Crystal, Space group, Case, lab value, Theory, Remark, Result
MgNa2GeO4, "Pc, no. 7", -, -, DFT-HSE06, -, computed least direct gap 5.24 eV; density 3.20 g/cm³; energy above competing phases -14 meV/atom
Ir4Re(301) slab, "I4/m, no. 87", -, -, DFT-r2SCAN, -, surface energy 3.13 J/m²
Ni7Yb3B2(0001) slab, "R-3m, no. 166", -, -, RPBE, -, adsorption energy of C by RPBE 2.23 eV
MgK4O3, "P-1, no. 2", -, -, r²SCAN+rVV10, -, volume 17.4 Å³ per atom
Y4Bi3Sb, Pm-3m, interstitial H, -, r²SCAN+rVV10, -, binding energy of one added H atom -0.90 eV; volume that one added H atom takes up -0.8 Å³; change of the cell's net moment with one H atom added 0.00 μB
GeBr2, "Pnma, no. 62", -, GeBr2 (P21/c): volume 30.49 Å³/atom (diffraction), r²SCAN+rVV10, -, volume 32.8 Å³ per atom
WBe3N4, "P-43m, no. 215", -, -, r²SCAN+rVV10, -, formation energy -1.00 eV per atom
GaPt8Ti8Ge4Si3, "I-4m2, no. 119", -, -, DFT-r2SCAN, -, formation energy -0.98 eV per atom
La3NaGeTe3, "I4_132, no. 214", -, -, r²SCAN+rVV10, -, bulk modulus 45 GPa
Co6GaB2, Immm, interstitial H, -, DFT-r2SCAN, -, binding energy of one added H atom -0.03 eV; volume that one added H atom takes up 1.8 Å³; change of the cell's net moment with one H atom added -0.35 μB; net moment lost on adding one H atom 0.35 μB
K3Cu3Mo2S7, P21, -, -, DFT-r2SCAN, -, shear modulus 11 GPa; Young's modulus 28 GPa
InBaGe4N7(11-23) slab, "P6_3mc, no. 186", -, -, DFT-r2SCAN, may be polar, surface energy 1.73 J/m²
Rb3CoSe3, Cmce, -, -, r²SCAN+rVV10, -, formation energy -1.00 eV per atom
Zr3CN2(10-10) slab, "P6_3/mmc, no. 194", -, -, DFT-r2SCAN, -, surface energy 2.04 J/m²
AlSc4N3, "P6_3/mmc, no. 194", -, -, DFT-r2SCAN, -, volume 13.8 Å³ per atom
Ga5InSe4S2, "Cm, no. 8", -, -, r²SCAN+rVV10, -, magnetic moment 0.00 μB per atom
InMg14LiS16, "I4/mmm, no. 139", -, -, DFT-HSE06, -, computed band gap with spin-orbit coupling 3.00 eV; density 2.86 g/cm³; energy above competing phases 16 meV/atom
Ti3FeMg2N6(100) slab, "Imma, no. 74", slab: large, -, RPBE, relaxed again into space group C2/m, adsorption energy of H by RPBE -0.58 eV; adsorption energy of OH by RPBE -0.19 eV; adsorption energy of H less that of OH by RPBE -0.39 eV
AlInCd4Mg12Tl2Se18, "Pm, no. 6", -, -, DD-r²SCANH with spin-orbit coupling, -, computed band gap 2.58 eV
Mn2LaSiN, "Cmcm, no. 63", -, -, DFT-r2SCAN, -, formation energy -0.88 eV per atom
Cr8Sr5RbP8, "Amm2, no. 38", -, -, r²SCAN+rVV10, -, density 4.02 g/cm³; energy above competing phases 19 meV/atom; cohesive energy 3.88 eV/atom; states at Fermi level 0.40 per eV per atom
spinel In2CdSe4, -, -, "In2CdSe4 (P-42m): smallest direct gap 1.72 eV (photocurrent spectral response in a photoelectrochemical cell); In2CdSe4 (α, P-42m): band gap 1.55 eV (indirect, photoconductivity)", QSGW with the vertex, -, band gap by QSGW with the vertex 1.31 eV; least direct gap by QSGW with the vertex 1.45 eV
Pt4Sb, "I4/m, no. 87", -, -, DFT-PBEsol, -, volume 16.2 Å³ per atom
SrZn7Ge8As16, P-4, -, -, DFT-HSE06, -, magnetic moment 0.00 μB per atom